PtCaP (P-6m2), (11-20) surface plane, 22.1 Å film by optB86b-vdW => work function φ 4.12 eV
Au2CaSi2 (I4/mmm), (100) surface plane, 12.9 Å film by HSE12+SOC => work function φ 4.41 eV
Ga4Rh (P-421c), (110) surface plane, 10.5 Å film by PBEsol => work function φ 4.45 eV
FeNaGe2O6 (C2/c), (001) surface plane, 7.9 Å film by WC (remark: not the ground state) => work function φ 6.13 eV
AgNi2Si, film, in (110) orientation,, about 8 Å thick (on the ordered crystal's own axes) by PBEsol => work function φ 4.64 eV
Pt3Ti (I4/mmm), (100) surface plane, 7.8 Å film by r²SCAN => work function φ 4.85 eV; vs lab value: Pt3Ti (Pm-3m): work function = 5.02 eV (single crystal, (111) face, ultraviolet photoelectron spectroscopy)
Sn2Rh4YCa (P-6m2), (11-20) surface plane, 6.7 Å film by PBEsol => work function φ 3.92 eV
InCaSrN (Cmcm), (001) surface plane, 7.4 Å film by r2SCAN+SOC => work function φ 3.09 eV
Ni2Ga2Al (P-3m1), (11-20) surface, 6.0 Å film by r²SCAN => work function φ 4.79 eV
Mn3Ga, (10-10) film, about 9 Å thick by r²SCAN (remark: not the ground state; doubtful) => work function φ 4.57 eV
Pt3S2Se2Te2 (C2/m), (110) surface plane, 11.0 Å film by r²SCAN => work function φ 5.34 eV
RuGeSi (P4/nmm), (100) surface plane, 10.2 Å film by PBEsol => work function φ 4.87 eV
Ti4TaAl5 (P4/mmm), (110) surface, 4.0 Å film by HISS => work function φ 4.11 eV
Sn3Ni2IrLa3 (P-62m), (10-10) surface plane, 19.2 Å film by PBEsol => work function φ 2.77 eV
Mo4W8V (R-3m), (0001) surface plane, 11.7 Å film by r²SCAN => work function φ 4.04 eV
Sc2As (P4/nmm), (001) surface, 22.3 Å film by PBEsol => work function φ 2.69 eV